With DFT-r2SCAN, we obtain for Ta<sub>4</sub>VB<sub>6</sub> [Cmmm, orthorhombic] (remark: metallic, and in good metals electrons carry most of the heat) a bulk/shear modulus ratio of 1.32, a longitudinal speed of sound of 6.97 km s⁻¹, a transverse sound velocity of 4.28 km s⁻¹, an average speed of sound of 4.72 km s⁻¹, a Debye characteristic temperature of 645 K and a lower limit of lattice thermal conductivity of 1.8 W/(m·K). Calculations on ordered Mg<sub>0.2</sub>Zn<sub>0.8</sub>Pd [P4/mmm, tetragonal] with DFT-r2SCAN (remark: metallic, and in good metals electrons carry most of the heat) yield a bulk/shear modulus ratio of 2.66, a longitudinal speed of sound of 4.79 km s⁻¹, a transverse sound velocity of 2.40 km s⁻¹, an average speed of sound of 2.69 km s⁻¹, a Debye characteristic temperature of 330 K and a lower limit of lattice thermal conductivity of 0.91 W/(m·K). With r²SCAN+rVV10, we obtain for Pd<sub>2</sub>InF<sub>8</sub> [C2/m, monoclinic] (remark: metallic, and in good metals electrons carry most of the heat) a bulk/shear modulus ratio of 2.76, a longitudinal speed of sound of 3.91 km s⁻¹, a transverse sound velocity of 1.93 km s⁻¹, an average speed of sound of 2.17 km s⁻¹, a Debye characteristic temperature of 273 K and a lower limit of lattice thermal conductivity of 0.77 W/(m·K). With r²SCAN+U, we obtain for ZnMnSiO<sub>4</sub> [Cmcm, orthorhombic] a bulk/shear modulus ratio of 2.63, a longitudinal speed of sound of 7.07 km s⁻¹, a transverse sound velocity of 3.55 km s⁻¹, an average speed of sound of 3.98 km s⁻¹, a Debye characteristic temperature of 534 K and a lower limit of lattice thermal conductivity of 1.6 W/(m·K). With DFT-r2SCAN, we obtain for Ag<sub>2</sub>ScAsSe<sub>4</sub> [Imma, orthorhombic] a bulk/shear modulus ratio of 2.71, a longitudinal speed of sound of 4.12 km s⁻¹, a transverse sound velocity of 2.05 km s⁻¹, an average speed of sound of 2.30 km s⁻¹, a Debye characteristic temperature of 245 K and a lower limit of lattice thermal conductivity of 0.59 W/(m·K). Calculations on Ca<sub>2</sub>AuAs [Amm2, orthorhombic] with r²SCAN+rVV10 (remark: metallic, and in good metals electrons carry most of the heat) yield a bulk/shear modulus ratio of 2.04, a longitudinal speed of sound of 3.98 km s⁻¹, a transverse sound velocity of 2.16 km s⁻¹, an average speed of sound of 2.41 km s⁻¹, a Debye characteristic temperature of 248 K and a lower limit of lattice thermal conductivity of 0.55 W/(m·K). Calculations on Y<sub>2</sub>PdAl [P4/mmm, tetragonal] with DFT-r2SCAN (remark: metallic, and in good metals electrons carry most of the heat) yield a bulk/shear modulus ratio of 2.46, a longitudinal speed of sound of 4.54 km s⁻¹, a transverse sound velocity of 2.33 km s⁻¹, an average speed of sound of 2.61 km s⁻¹, a Debye characteristic temperature of 275 K and a lower limit of lattice thermal conductivity of 0.64 W/(m·K). Calculations on sodium orthosilicate (Na<sub>4</sub>SiO<sub>4</sub>) [P-1, triclinic] with DFT-r2SCAN yield a bulk/shear modulus ratio of 1.85, a longitudinal speed of sound of 6.44 km s⁻¹, a transverse sound velocity of 3.61 km s⁻¹, an average speed of sound of 4.02 km s⁻¹, a Debye characteristic temperature of 514 K and a lower limit of lattice thermal conductivity of 1.4 W/(m·K). With r²SCAN+rVV10, we obtain for PdIrSe<sub>6</sub> [P-1, triclinic] a bulk/shear modulus ratio of 1.41, a longitudinal speed of sound of 3.46 km s⁻¹, a transverse sound velocity of 2.09 km s⁻¹, an average speed of sound of 2.31 km s⁻¹, a Debye characteristic temperature of 241 K and a lower limit of lattice thermal conductivity of 0.52 W/(m·K). Calculations on SrSe2O5 [P-1] with DFT-r2SCAN yield a bulk/shear modulus ratio of 1.68, a longitudinal speed of sound of 3.73 km s⁻¹, a transverse sound velocity of 2.15 km s⁻¹, an average speed of sound of 2.38 km s⁻¹, a Debye characteristic temperature of 281 K and a lower limit of lattice thermal conductivity of 0.70 W/(m·K). With r²SCAN+rVV10, we obtain for AuSnPSe3 [P-1] a bulk/shear modulus ratio of 1.71, a longitudinal speed of sound of 2.37 km s⁻¹, a transverse sound velocity of 1.36 km s⁻¹, an average speed of sound of 1.51 km s⁻¹, a Debye characteristic temperature of 151 K and a lower limit of lattice thermal conductivity of 0.32 W/(m·K). Calculations on BaAgSn [Imm2, orthorhombic] with DFT-r2SCAN (remark: metallic, and in good metals electrons carry most of the heat) yield a bulk/shear modulus ratio of 1.70, a longitudinal speed of sound of 3.30 km s⁻¹, a transverse sound velocity of 1.89 km s⁻¹, an average speed of sound of 2.10 km s⁻¹, a Debye characteristic temperature of 201 K and a lower limit of lattice thermal conductivity of 0.41 W/(m·K). Calculations on chalcopyrite silver indium telluride with r²SCAN+rVV10 yield a bulk/shear modulus ratio of 3.27, a longitudinal speed of sound of 3.25 km s⁻¹, a transverse sound velocity of 1.52 km s⁻¹, an average speed of sound of 1.71 km s⁻¹, a Debye characteristic temperature of 158 K and a lower limit of lattice thermal conductivity of 0.34 W/(m·K). In experiments on AgInTe2 (I-42d), the longitudinal speed of sound is 3.125 km/s (polycrystal, 295 K, ultrasonic pulse-echo), the transverse speed of sound is 1.504 km/s (polycrystal, 295 K, ultrasonic pulse-echo), the mean speed of sound is 1.704 km/s (polycrystal) and the Debye temperature is 155.9 K (extrapolated to 0 K). With r²SCAN+rVV10, we obtain for C20H24N2 [P-1] a bulk/shear modulus ratio of 2.47, a longitudinal speed of sound of 3.65 km s⁻¹, a transverse sound velocity of 1.87 km s⁻¹, an average speed of sound of 2.10 km s⁻¹, a Debye characteristic temperature of 303 K and a lower limit of lattice thermal conductivity of 0.97 W/(m·K). Calculations on Ba2Ca2BiSbS [I4mm] with r²SCAN+rVV10 yield a bulk/shear modulus ratio of 1.49, a longitudinal speed of sound of 3.86 km s⁻¹, a transverse sound velocity of 2.29 km s⁻¹, an average speed of sound of 2.54 km s⁻¹, a Debye characteristic temperature of 230 K and a lower limit of lattice thermal conductivity of 0.44 W/(m·K). Calculations on Pd<sub>7</sub>SnP<sub>2</sub> [I4/mmm, tetragonal] with DFT-r2SCAN (remark: metallic, and in good metals electrons carry most of the heat) yield a bulk/shear modulus ratio of 4.04, a longitudinal speed of sound of 4.76 km s⁻¹, a transverse sound velocity of 2.06 km s⁻¹, an average speed of sound of 2.32 km s⁻¹, a Debye characteristic temperature of 277 K and a lower limit of lattice thermal conductivity of 0.79 W/(m·K).